rhombohedral perovskite LaAlO3
functional: PET-OMat-S (machine-learned potential)
volume: 11.1 Å³ per atom
expt.: volume 10.85 Å³/atom (diffraction)

MoSSe (P63mc), sheet, 4 layers
functional: PBE+D3(BJ)
remark: doubtful
ionization energy: 3.57 eV

PdNiGe2 (Pmn2_1), (100)-oriented surface, 5.2 Å thick film
functional: DFT (PBE)
remark: doubtful: it includes the strain energy of another functional's geometry
surface energy: 1.16 J/m²

marcasite-type FeSe2, (100)-oriented surface, 16.5 Å thick film
functional: DFT (r2SCAN)
surface energy: 1.73 J/m²